Simulation summary

| Formula | Symmetry | Case | Theory | Result | measured |
|---|---|---|---|---|---|
| zinc-blende gallium arsenide | F-43m | - | PET-OMAD-S (machine-learned potential) | shear modulus (Hill average) 37.59 GPa; Young's modulus (Hill average) 94.23 GPa; elastic constant C11 97.14 GPa; elastic constant C12 46.94 GPa; elastic constant C44 49.27 GPa; Poisson's ratio (Hill average) 0.253 | shear modulus 46.6 GPa, Young's modulus 116 GPa, C11 118.8 GPa (single crystal, 293 K, ultrasonic), C12 53.2 GPa (zincblende, single crystal, pure), C44 59.6 GPa (zincblende), Poisson's ratio 0.24 |
| platinum(II) sulfide | P42/mmc | - | PET-OMAD-S (machine-learned potential) | shear modulus (Hill average) 29.25 GPa; Young's modulus (Hill average) 81.85 GPa; elastic constant C11 183.2 GPa; elastic constant C12 66.97 GPa; elastic constant C13 129.3 GPa; elastic constant C33 290.9 GPa | - |
| B1 strontium sulfide | - | - | r2SCAN | shear modulus (Hill average) 35.15 GPa; Young's modulus (Hill average) 86.21 GPa; elastic constant C11 119.8 GPa; elastic constant C12 18.83 GPa; elastic constant C44 27.50 GPa | - |
| Sr4S3O | Pm-3m | - | PBEsol | shear modulus (Hill average) 37.97 GPa; Young's modulus (Hill average) 93.39 GPa; highest zone-centre vibration of the computed cell 245.7 cm⁻¹; Poisson's ratio (Hill average) 0.230; longitudinal speed of sound in a polycrystal 5.262 km/s; transverse speed of sound in a polycrystal 3.116 km/s | - |
| In4As3Sb | I-42m | - | PET-OMAD-S (machine-learned potential) | shear modulus (Hill average) 24.44 GPa; Young's modulus (Hill average) 63.20 GPa; elastic constant C11 71.55 GPa; elastic constant C12 40.50 GPa; elastic constant C13 40.32 GPa; elastic constant C33 72.23 GPa | - |
| wurtzite zinc oxide | P63mc | external pressure of 4 GPa | PET-OMAD-S (machine-learned potential) | shear modulus (Hill average) 35.14 GPa; Young's modulus (Hill average) 98.24 GPa; elastic constant C11 208.9 GPa; elastic constant C12 142.4 GPa; elastic constant C13 126.6 GPa; elastic constant C33 231.3 GPa | ZnO (P63mc) at ambient pressure: shear modulus 47 GPa, Young's modulus 127 GPa, C11 207 GPa (300 K), C13 105.1 GPa (single crystal), C33 210.9 GPa (single crystal); ZnO (hexagonal, P63mc) at ambient pressure: C12 117.7 GPa |
| gallium aluminum nitride (GaAlN2) | P4/mmm | uniaxially strained by +1.5% along [110] | PBEsol | shear modulus (Hill average) 179.0 GPa; Young's modulus (Hill average) 430.5 GPa; energy relative to the unstrained cell 1.630 meV/atom; Poisson's ratio (Hill average) 0.203; longitudinal speed of sound in a polycrystal 9.107 km/s | - |
| mercury cadmium sulfide (HgCdS2) | P3m1 | - | PET-MAD-S 1.6 (machine-learned potential) | shear modulus (Hill average) 13.64 GPa; Young's modulus (Hill average) 37.93 GPa; elastic constant C11 77.88 GPa; elastic constant C12 51.83 GPa; elastic constant C13 42.34 GPa; elastic constant C33 87.97 GPa | - |
| MnP-type palladium monosilicide | Pnma | - | PET-OMAD-S (machine-learned potential) | shear modulus (Hill average) 60.49 GPa; Young's modulus (Hill average) 161.0 GPa; Poisson's ratio (Hill average) 0.331; longitudinal speed of sound in a polycrystal 5.576 km/s; transverse speed of sound in a polycrystal 2.805 km/s; elastic Debye temperature 383.8 K | - |
| intermetallic NbVIr6 | Fm-3m | - | PET-OMAD-S (machine-learned potential) | shear modulus (Hill average) 202.3 GPa; Young's modulus (Hill average) 500.7 GPa; highest zone-centre vibration of the computed cell 204.6 cm⁻¹; energy of mixing from NbIr3 and VIr3 in the Pm-3m structure 17.04 meV/atom; Poisson's ratio (Hill average) 0.237; longitudinal speed of sound in a polycrystal 5.555 km/s | - |
| NaCl-type zirconium monophosphide | - | - | PET-OMAD-S (machine-learned potential) | shear modulus (Hill average) 59.21 GPa; Young's modulus (Hill average) 155.5 GPa; elastic constant C11 332.3 GPa; elastic constant C12 41.66 GPa; elastic constant C44 29.12 GPa; Poisson's ratio (Hill average) 0.313 | - |
| In3BP4 | P-43m | - | PBEsol | shear modulus (Hill average) 40.78 GPa; Young's modulus (Hill average) 105.0 GPa; highest zone-centre vibration of the computed cell 544.5 cm⁻¹; energy of mixing from InP and BP in the F-43m structure 201.1 meV/atom; Poisson's ratio (Hill average) 0.288; Vickers hardness (empirical estimate) 6.158 GPa | - |
| zirconium titanium carbide (ZrTi2C3) | Immm | - | PET-OMAD-S (machine-learned potential) | shear modulus (Hill average) 148.7 GPa; Young's modulus (Hill average) 370.1 GPa; Poisson's ratio (Hill average) 0.244; longitudinal speed of sound in a polycrystal 8.814 km/s; transverse speed of sound in a polycrystal 5.126 km/s; elastic Debye temperature 763.5 K | - |
| potassium sodium hydride (KNa3H4) | Pm-3m | - | PET-OMAD-S (machine-learned potential) | shear modulus (Hill average) 15.19 GPa; Young's modulus (Hill average) 35.84 GPa; highest zone-centre vibration of the computed cell 938.9 cm⁻¹; energy of mixing from NaH and KH in the Fm-3m structure 43.02 meV/atom; Poisson's ratio (Hill average) 0.180; longitudinal speed of sound in a polycrystal 5.200 km/s | - |
| CdZn2SSe2 | I-4m2 | - | PET-OMAD-S (machine-learned potential) | shear modulus (Hill average) 24.17 GPa; Young's modulus (Hill average) 64.21 GPa; elastic constant C11 101.3 GPa; elastic constant C12 31.55 GPa; elastic constant C13 52.48 GPa; elastic constant C33 85.67 GPa | - |
| indium scandium nitride (InSc2N3) | I-4m2 | - | PBEsol | shear modulus (Hill average) 45.24 GPa; Young's modulus (Hill average) 122.9 GPa; elastic constant C11 230.6 GPa; elastic constant C12 81.19 GPa; elastic constant C13 127.0 GPa | - |
| mercury zinc selenide (HgZnSe2) | R3m | - | PBEsol | shear modulus (Hill average) 19.17 GPa; Young's modulus (Hill average) 51.64 GPa; elastic constant C11 83.23 GPa; elastic constant C12 40.95 GPa; elastic constant C13 39.82 GPa; elastic constant C33 100.5 GPa | - |
| antifluorite potassium oxide | - | - | PET-OMAD-S (machine-learned potential) | shear modulus (Hill average) 12.49 GPa; Young's modulus (Hill average) 32.98 GPa; elastic constant C11 63.06 GPa; elastic constant C12 14.32 GPa; elastic constant C44 7.71 GPa; Poisson's ratio (Hill average) 0.320 | - |
| rock-salt lithium chloride | Fm-3m | - | PBEsol | shear modulus (Hill average) 23.99 GPa; Young's modulus (Hill average) 58.69 GPa; elastic constant C11 64.36 GPa; elastic constant C12 20.87 GPa; elastic constant C44 25.61 GPa | shear modulus 20.04 GPa (rock salt, 300 K, Hill average of single-crystal constants, ultrasonic pulse), Young's modulus 47.97 GPa (NaCl structure, polycrystal, 298 K, Voigt-Reuss-Hill average of single-crystal constants, from single-crystal elastic constants), C11 49.4 GPa (300 K), C12 22.8 GPa (single crystal, 300 K), C44 24.6 GPa (NaCl structure, single crystal, 298 K, adiabatic, ultrasonic) |
| Sc2AsP | P4/mmm | - | PET-OMAD-S (machine-learned potential) | shear modulus (Hill average) 54.72 GPa; Young's modulus (Hill average) 136.6 GPa; highest zone-centre vibration of the computed cell 284.1 cm⁻¹; energy of mixing from ScAs and ScP in the Fm-3m structure 10.12 meV/atom; Poisson's ratio (Hill average) 0.248; longitudinal speed of sound in a polycrystal 6.175 km/s | - |
| potassium peroxide | P63/mmc | - | PET-OMAD-S (machine-learned potential) | shear modulus (Hill average) 14.07 GPa; Young's modulus (Hill average) 37.13 GPa; elastic constant C11 67.34 GPa; elastic constant C12 49.09 GPa; elastic constant C13 16.60 GPa; elastic constant C33 38.47 GPa | - |
| niobium aluminum carbide (NbAlC2) | P3m1 | - | PBEsol | shear modulus (Hill average) 69.34 GPa; Young's modulus (Hill average) 185.6 GPa; elastic constant C11 292.4 GPa; elastic constant C12 202.1 GPa; elastic constant C13 130.9 GPa; elastic constant C33 238.9 GPa | - |
| lithium hydride | Fm-3m | - | PBEsol | shear modulus (Hill average) 45.11 GPa; Young's modulus (Hill average) 96.68 GPa; elastic constant C11 91.73 GPa; elastic constant C12 10.57 GPa; elastic constant C44 48.41 GPa; highest zone-centre vibration of the computed cell 1028 cm⁻¹ | shear modulus 35.6 GPa (polycrystal, 298 K, 7Li isotope, ultrasound), Young's modulus 77.6 GPa (polycrystal, 298 K, 7Li isotope, ultrasound), C11 66.8 GPa (single crystal, 298 K, 7Li isotope, adiabatic), C12 15 GPa (single crystal, 298 K, natural Li isotopes, adiabatic), C44 45.01 GPa (single crystal, 298 K, natural Li isotopes, adiabatic) |
| InAlPSb | P3m1 | - | PET-OMAD-S (machine-learned potential) | shear modulus (Hill average) 20.46 GPa; Young's modulus (Hill average) 54.68 GPa; elastic constant C11 78.70 GPa; elastic constant C12 44.15 GPa; elastic constant C13 36.13 GPa; elastic constant C33 114.8 GPa | - |
| NaCl-type magnesium selenide | - | - | revPBE | shear modulus (Hill average) 39.25 GPa; Young's modulus (Hill average) 95.88 GPa; elastic constant C11 106.1 GPa; elastic constant C12 32.97 GPa; elastic constant C44 41.14 GPa | - |
| Ba2NBr | C2/m | - | PBEsol | shear modulus (Hill average) 18.88 GPa; Young's modulus (Hill average) 49.48 GPa; highest zone-centre vibration of the computed cell 347.6 cm⁻¹; Poisson's ratio (Hill average) 0.310; longitudinal speed of sound in a polycrystal 3.555 km/s; transverse speed of sound in a polycrystal 1.865 km/s | - |
| intermetallic TiAg2Al | P4mm | - | PET-OMAD-S (machine-learned potential) | shear modulus (Hill average) 43.31 GPa; Young's modulus (Hill average) 115.1 GPa; elastic constant C11 173.3 GPa; elastic constant C12 63.31 GPa; elastic constant C13 97.95 GPa; elastic constant C33 142.5 GPa | - |
| AlBPSb | P3m1 | - | MACE-MPA-0 (machine-learned potential) | shear modulus (Hill average) 41.04 GPa; Young's modulus (Hill average) 106.3 GPa; elastic constant C11 155.1 GPa; elastic constant C12 66.87 GPa; elastic constant C13 42.54 GPa; elastic constant C33 164.0 GPa | - |
| Pb2TeSe | P4/mmm | - | LDA | shear modulus (Hill average) 30.17 GPa; Young's modulus (Hill average) 76.20 GPa; Poisson's ratio (Hill average) 0.263; longitudinal speed of sound in a polycrystal 3.336 km/s; transverse speed of sound in a polycrystal 1.892 km/s; elastic Debye temperature 200.3 K | - |
| CdMgSSe | P3m1 | - | PBEsol | shear modulus (Hill average) 15.78 GPa; Young's modulus (Hill average) 43.19 GPa; elastic constant C11 77.46 GPa; elastic constant C12 46.78 GPa; elastic constant C13 40.09 GPa | - |
| TiIr3 | I4/mmm | - | PET-OMAD-S (machine-learned potential) | shear modulus (Hill average) 180.6 GPa; Young's modulus (Hill average) 451.0 GPa; elastic constant C11 470.6 GPa; elastic constant C12 231.3 GPa; elastic constant C13 198.6 GPa; elastic constant C33 491.9 GPa | - |
| B1 strontium selenide | - | - | PET-OMAD-S (machine-learned potential) | shear modulus (Hill average) 26.73 GPa; Young's modulus (Hill average) 65.73 GPa; elastic constant C11 98.92 GPa; elastic constant C12 11.27 GPa; elastic constant C44 18.98 GPa; highest zone-centre vibration of the computed cell 145.4 cm⁻¹ | - |